{"formula": "hexagonal TiMo2GaC2 (titanium molybdenum gallium carbide)", "sg": "P6_3/mmc, No. 194", "xc": "DFT-r2SCAN", "V/N [Å^3/atom]": 12.0}
{"formula": "trigonal ordered WS1.5Te0.5", "sg": "P3m1, No. 156", "case": "uniaxial strain ∥ [11-20]: -2%", "xc": "rVV10", "V/N [Å^3/atom]": 20.1}
{"formula": "monoclinic C2BiO3", "sg": "C2/m, No. 12", "case": "-0.8% biaxial strain parallel to (100)", "xc": "HSE06+D3", "V/N [Å^3/atom]": 14.2}
{"formula": "triclinic MgZnSi2SbP3", "sg": "P1, No. 1", "xc": "DFT-r2SCAN", "V/N [Å^3/atom]": 21.8}
{"formula": "tetragonal intermetallic NbW3", "sg": "P4/mmm, No. 123", "xc": "mBEEF", "V/N [Å^3/atom]": 15.8}
{"formula": "hexagonal gallium monoxide (GaO)", "sg": "P6_3mc, No. 186", "xc": "SCAN", "V/N [Å^3/atom]": 13.3}
{"formula": "hexagonal ScRh3B2 (scandium rhodium boride)", "sg": "P6/mmm, No. 191", "xc": "DFT-PBEsol", "V/N [Å^3/atom]": 12.4}
{"formula": "tetragonal intermetallic Zn2InAl2", "sg": "I4/mmm, No. 139", "xc": "vdW-DF-cx", "V/N [Å^3/atom]": 18.4}
{"formula": "monoclinic BaSiS3", "sg": "C2/m, No. 12", "xc": "DFT-r2SCAN", "V/N [Å^3/atom]": 25.4}
{"formula": "orthorhombic cadmium stannate (Cd2SnO4)", "sg": "Pbam, No. 55", "case": "-1.2% biaxial strain parallel to (100)", "xc": "r2SCAN+SOC", "V/N [Å^3/atom]": 12.5, "experimental value": "unstrained Cd2SnO4 (Pbam): volume = 12.51 Å³/atom (diffraction)"}
{"formula": "Cu2Sn3", "sg": "P-3m1", "xc": "AM05", "V/N [Å^3/atom]": 20.6}
{"formula": "orthorhombic CdHg2Se2Te", "sg": "Imm2, No. 44", "xc": "CAM-B3LYP", "V/N [Å^3/atom]": 31.4}
{"formula": "tetragonal GaAl4N2P3", "sg": "I-4m2, No. 119", "xc": "DFT-PBEsol", "V/N [Å^3/atom]": 15.7}
{"formula": "orthorhombic RuWO5 (ruthenium tungsten oxide)", "sg": "Amm2, No. 38", "xc": "MACE-MPA-0 (machine-learned potential)", "V/N [Å^3/atom]": 13.6}
{"formula": "rhombohedral intermetallic Ta2Fe3Mn", "sg": "R-3m, No. 166", "xc": "DFT-PBEsol", "remark": "doubtful", "V/N [Å^3/atom]": 12.4}
{"formula": "SrCaRu2Ge2", "sg": "P4mm", "xc": "PET-OMAD-S (machine-learned potential)", "V/N [Å^3/atom]": 21.3}